Formula & Symmetry & System & Theory & Remark & Result & experimental value \\
\hline
CsKRb2Li4Te4 & I4mm & - & HLE16 & - & theoretical min. direct gap 3.690 eV & - \\
GaSb3Se4Te2 & R3m & +1.6% (0001) biaxial strain & HISS & - & theoretical min. direct gap 0.717 eV & - \\
GeSe (germanium(II) selenide) & R-3m & [1-100], [11-20] shear strain component = +1.2% & HSEsol & doubtful: the gap is so narrow that the bands may be crossed or inverted & theoretical min. direct gap 0.356 eV & unstrained GeSe (Pnma): smallest direct gap 1.15 eV (single crystal, room-temperature absorption) \\
CuGaS2 & Cc & - & hybrid DFT (HSE06) & - & theoretical min. direct gap 2.181 eV & CuGaS2 (chalcopyrite, I-42d): band gap 2.44 eV \\
Al3NP2 & P-4m2 & +1.5% uniaxial strain parallel to [001] & r2SCANh & - & theoretical min. direct gap 1.161 eV; strain energy 1.007 meV atom⁻¹; stress along the uniaxial loading direction (positive for tension) 1.431 GPa & - \\
RbBaSrO6Cl & R3m & - & hybrid DFT (HSE06) & - & theoretical min. direct gap 2.778 eV & - \\
Cs4BaSr3Bi4 & I-42m & -0.8% (001) biaxial strain & hybrid DFT (HSE06) & - & theoretical min. direct gap 1.221 eV; strain energy 0.450 meV atom⁻¹; avg. in-plane stress (+ = tension) -0.175 GPa & - \\
BaHfAs2O8 & C2/m & cell parameters taken from BaHfP2O8 & hybrid DFT (HSE06) & - & theoretical min. direct gap 6.223 eV & - \\
GeSiS2Se2 & C2 & - & DD-PBE0 & - & theoretical min. direct gap 3.108 eV & - \\
AsSeBr & R3m & - & DFT (LDA) & - & theoretical min. direct gap 1.081 eV & - \\
Sr3SbBr3 & Pm-3m & - & DFT-PBEsol & - & theoretical min. direct gap 1.380 eV & - \\
CaMgSeS & Amm2 & - & TASK & - & theoretical min. direct gap 4.359 eV & - \\
1T-hafnium(IV) sulfide & P-3m1 & - & DD-RSH-CAM & - & theoretical min. direct gap 2.797 eV & - \\
Mg2Cd3S3Se2 & R3m & +3% (0001) biaxial strain, out-of-plane dimension fixed & HSE03 & - & theoretical min. direct gap 1.703 eV & - \\
ZrSi3Ge4 & R3m & - & DFT (r2SCAN) & - & theoretical min. direct gap 0.759 eV & - \\
Sr4GeSn & R-3m & - & hybrid DFT (HSE06) & - & theoretical min. direct gap 0.811 eV & - \\
Zn6Te5S & Cm & +2% (001) biaxial strain & HSE06+D3(BJ) & - & theoretical min. direct gap 1.173 eV; strain energy 6.867 meV atom⁻¹; avg. in-plane stress (+ = tension) 2.111 GPa & - \\
Li2SnGeSe3S & Cm & +0.8% (100) biaxial strain & GLLB-SC & - & theoretical min. direct gap 2.652 eV & - \\
IrN2 (iridium dinitride) & P21/c & +2.4% (010) biaxial strain, out-of-plane dimension fixed & r2SCAN+D3(BJ)-ATM & - & theoretical min. direct gap 0.952 eV & - \\
LaCuOSe (lanthanum copper oxyselenide) & P4/nmm & - & DD-RSH-CAM+SOC & - & theoretical min. direct gap 3.223 eV & band gap 2.8 eV (powder, diffuse reflectance absorption edge) \\
Hf3S2SeTe3 & R3 & - & HISS & - & theoretical min. direct gap 1.543 eV & - \\
CsNbO3 & R3m & - & DSH & - & theoretical min. direct gap 6.158 eV & - \\
CdAlSbSe & R3m & -2.4% biaxial strain in the (0001) plane & DFT (LDA) & - & theoretical min. direct gap 0.291 eV & - \\
SrInO6I & P312 & - & hybrid DFT (HSE06) & - & theoretical min. direct gap 4.301 eV & - \\
Mg3CdS4 & R-3m & on the lattice of Mg3ZnS4 & DD-r2SCANH & - & theoretical min. direct gap 4.097 eV & - \\
Mg4Cd2TeSe5 & P1 & - & TPSSh & - & theoretical min. direct gap 2.567 eV & - \\
HfPtS2Se2 & P3m1 & - & MS2 & - & theoretical min. direct gap 1.270 eV & - \\
Bi2SiO5 (bismuth metasilicate) & Cmc21 & [001], [010] shear strain component = +1.2% & DFT (r2SCAN) & - & theoretical min. direct gap 3.307 eV & - \\
Cs3Ag2I & P4/mmm & - & SCAN & - & theoretical min. direct gap 1.495 eV & - \\
Cd2HgTe3 & Cmc21 & - & optB86b-vdW & doubtful: the gap is so narrow that the bands may be crossed or inverted & theoretical min. direct gap 0.108 eV & - \\
Ba2BeN2 & I4/mmm & +0.75% uniaxial strain along [100] & GW (G0W0 from PBE) & - & theoretical min. direct gap 1.668 eV & - \\
GaAl3P3Sb & Cm & - & hybrid DFT (HSE06) & - & theoretical min. direct gap 1.017 eV & - \\